DFT results

In experiments on ScNbO4 (P2/c), the optical gap is 4.8 eV (from a fit with excitons, not a Tauc plot, at room temperature, by diffuse reflectance, on a powder). According to HSEsol, wolframite-type ScNbO4 (P2/c) has a computed band gap of 5.1 eV.
According to PET-OMat-S (machine-learned potential), Be₄CuAs₃ (No. 187) (remark: without LO-TO splitting) has a top optical phonon of 440 cm⁻¹.
According to HSE06@PBE, MoWS₃Se (No. 156) (-0.75% biaxial strain in the (0001) plane) has a computed smallest direct gap of 1.947 eV.
As measured, MgGeO3 (ilmenite, R-3) has a density of 4.97 g/cm³. At the PBE level, MgGeO₃ (No. 8) shows a density of 4.284 g/cm³, a mean distance to the nearest neighbour of 1.847 Å, a lattice constant a of 12.70 Å, a lattice constant b of 3.005 Å, a lattice constant c of 6.062 Å and a β of the conventional cell of 103.8 °.
According to EAM (force field), AlNiCu (P3m1) (remark: doubtful: it relaxed to a cell whose proportions differ from the given one's by over 8%) has a volume of 13 Å³ per atom.
According to rigid-ion Morse (force field), GeSi₃O₈ (No. 65) (+2.4% biaxial strain in the (001) plane) has a volume of 9 Å³ per atom.
According to PBEsol, Sc₃BN₄ (No. 6) has a volume of 12 Å³ per atom.
According to PBE+D3(BJ), AsPN₂Cl₄ (No. 8) (remark: doubtful) has a hole mass (harmonic mean over directions) of 3.140 m_e.
According to PBEsol, ZrGe₂N₄ (No. 160) (+3% uniaxial strain along [0001]) has an energy relative to the unstrained cell of 5.492 meV/atom and a uniaxial stress, positive in tension of 5.028 GPa.
According to revTPSS, La2RuAlO6 (P4/mmm) (at 12 GPa) has a computed band gap of 0.0 eV.
At the PBE level, InGaO₃ (No. 167) shows an energy of formation of -1.5 eV per atom.
At the RPBE level, a nanosheet of FeVI₆ shows a net moment of 0.4 μB per atom.
According to PBE+D3(BJ), TiZrHf₂S₈ (No. 10) (-2% biaxial strain in the (001) plane) has a computed smallest direct gap of 0.264 eV.
At the PBE level, t-ZrO₂ (+1.5% biaxial strain in the (001) plane) shows an energy relative to the unstrained cell of 7.949 meV/atom and a mean in-plane stress, positive in tension of 7.519 GPa.
According to r2SCAN, ZrGe₂SiO₈ (No. 12) has an energy of formation of -2.5 eV per atom.
At the PBE+rVV10L level, Al₄Se₃Te₃ (No. 10) shows a density of states within about 0.2 eV of the Fermi level of 0.187 states/eV per atom.